Calculated properties

We ran r2SCAN meta-GGA on monoclinic SnIn4Ag5 [Cm] (-2% biaxial strain in the (010) plane) and found that its largest In–ligand distance in the first coordination shell is 3.651 Å and its out-of-plane strain normal to (010) is 3.104 %.

We ran MACE-MPA-0 (machine-learned potential) on orthorhombic Ni6Co3FeMn2 [Pmm2] (-0.8% biaxial strain in the (001) plane) and found that its average volume per atom is 11 Å3/atom.

When orthorhombic ordered Ca0.5Sr0.5TiO3 [Amm2] (-1% biaxial strain in the (001) plane) is calculated with DFT-LDA, the electron band mass is 0.54 m_e.

We ran DFT (PBE) on monoclinic Si2GeO6 [C2] and found that its theoretical minimum direct band gap is 4.741 eV.

When Fe2CoNi [P4mm] is calculated with EAM (force field), the average volume per atom is 11 Å3/atom.

We ran DFT (PBE) on wurtzite AlN [P63mc] (+1% biaxial strain in the (0001) plane, other dimensions held) and found that its theoretical band gap is 4.0 eV. In experiments on unstrained AlN (2H, P63mc), the band gap is 6.2 eV (300 K).

When rhombohedral In2Cd3O6 [R3m] is calculated with MACE-MPA-0 (machine-learned potential), the bulk modulus B is 113 GPa.

When GeSi3 [R3m] (at 2 GPa) is calculated with DFT (PBEsol), the theoretical band gap is 0.4 eV.

When monoclinic GaSc5N6 [C2/m] is calculated with DFT (PBE), the theoretical band gap is 0.3 eV.

We ran PET-OMat-S (machine-learned potential) on cubic In [Im-3m] and found that its average volume per atom is 28 Å3/atom. As measured, In (I4/mmm) has a volume of 26.14 Å³/atom (diffraction).

When tetragonal ZnGeSi2N4 [I-4] is calculated with DFT (PBE), the average volume per atom is 12 Å3/atom.

When brookite (TiO2) is calculated with HSE03, the theoretical band gap is 3.5 eV. When it is measured, the band gap is 3.0 eV (brookite).

We ran CHGNet 0.3.0 (machine-learned potential) on TiTaO4 [R-3m] (remark: without LO-TO splitting) and found that its highest-frequency Γ mode without LO–TO splitting is 564 cm^-1.

When GaSb is calculated with optB88-vdW (remark: doubtful), the Vickers hardness (empirical model) is 4.112 GPa, the longitudinal sound velocity vl (polycrystalline) is 3.898 km/s, the polycrystalline transverse sound velocity is 2.287 km/s and the Debye characteristic temperature from elastic data is 241.5 K. In the lab, it shows a Knoop hardness of 448 kgf/mm² (single crystal), a longitudinal speed of sound of 4.26 km/s (298 K), a transverse speed of sound of 2.52 km/s and a Debye temperature of 266 K (zincblende, 300 K).

When a 2D sheet of BO2N (+0.5% uniaxial strain in its plane, at right angles to a shortest lattice vector) is calculated with DFT (PBEsol), the a is 2.334 Å, the b is 2.764 Å, the average nearest-neighbor distance is 1.433 Å, the distance between the outermost atomic planes is 2.619 Å, the shortest bond length from O to its first coordination sphere is 1.369 Å and the largest O–ligand distance in the first coordination shell is 1.498 Å.

We ran DFT (PBE) on rhombohedral SnMo6S8 [R-3] (+0.8% biaxial strain in the (10-10) plane) (remark: doubtful) and found that its DOS near EF (about ±0.4 eV) is 0.469 states/eV per atom.